According to PBEsol, rhombohedral Cr1 Fr1 S2 (R-3m) has a θ_D from elastic constants of 282.7 K.

According to HSE06, monoclinic Cd2 Cs2 Cu2 S1 Se3 (Cm) (+2.25% axial strain along [100] at fixed cross-section) has a calculated minimum vertical band gap of 3.101 eV, a hole effective mass m_h* harmonically averaged over directions of 1.110 m₀, a strain energy per atom of 1.461 meV atom⁻¹ and a uniaxial normal stress (compression negative) of 0.671 GPa.

At the HSE06 level, tetragonal Co1 La1 Sn6 (P4/mmm) (pressurized to 0.5 GPa) shows a calculated band-gap energy of 0.00 eV.

At the r2SCAN+SOC level, tetragonal Co1 Mo2 Rh1 (P4/mmm) shows a D(E) averaged from about 0.2 eV below to about 0.2 eV above E_F of 0.526 states/eV per atom.

According to rVV10, rhombohedral Bi1 In1 Se3 (R3m) has a volume per atom of 28.2 Å³/atom.

According to r²SCAN, Hf4AlC2As (P-6m2) (on the lattice of Hf4SnC2As) has a R at 589 nm of 45.83 %, a n at 589 nm of 3.043, an optical constant k at λ = 589 nm of 2.474, a n at 193 nm of 1.970 and an optical constant k at λ = 193 nm of 1.877.

According to HSE06, Ba2UP2O10 (C2/m) (+0.75% biaxial strain in the (100) plane) has a calculated band-gap energy of 4.37 eV.

According to r2SCAN+D4, monoclinic C4H4N6O5 (P21/c) has a calculated minimum vertical band gap of 1.742 eV.

At the CAM-B3LYP level, tetragonal Cs1 Cu1 O1 (I4/mmm) shows a c33 of 44.18 GPa, a c44 of 5.32 GPa, a Voigt-Reuss-Hill Poisson ratio ν_VRH of 0.347, a polycrystalline longitudinal sound velocity of 2.846 km s⁻¹, a v_t (polycrystal) of 1.377 km s⁻¹ and a θ_D from elastic constants of 156.7 K.

According to r²SCAN, tetragonal Al3 Fe2 Pt1 (P4/mmm) has a magnetic moment per atom of 0.04 μB per atom.

At the r²SCAN level, β-cristobalite silicon dioxide (I-42d) (under biaxial strain of -1.2% in the (100) plane) shows a volume per atom of 14.6 Å³/atom. As measured, unstrained SiO2 (P3221) has a volume of 12.54 Å³/atom (diffraction).

According to r2SCAN+D3(BJ), trigonal silicon disulfide (P-3m1) (at the lattice parameters of SiSe2) has a median of the optical transition energies of 6.435 eV.

At the r2SCAN+D3(BJ) level, Ga2TeS (P-6m2) (P3m1 order with 0% unlike pairs) shows a total energy with respect to the P-3m1 configuration with 0% unlike-atom pairs of -0.453 meV atom⁻¹.

According to PET-MAD-S 1.6+D3(BJ) (machine-learned potential), rhombohedral As4 Ga4 Hg1 Se1 (R3m) (+2.4% [1-100] uniaxial strain) has a volume per atom of 23.9 Å³/atom.

According to PBEsol, orthorhombic As1 O4 Ta1 (Cmc21) has a m_e* of 2.25 m₀.

At the PBEsol level, hexagonal barium nickelate (P63mc) (+2% (10-10) biaxial strain, out-of-plane dimension fixed) shows a mean NN distance of 2.053 Å, a minimum first-shell coordination distance d_min of Ba of 2.762 Å and a longest Ba bond length in the first coordination shell of 3.628 Å.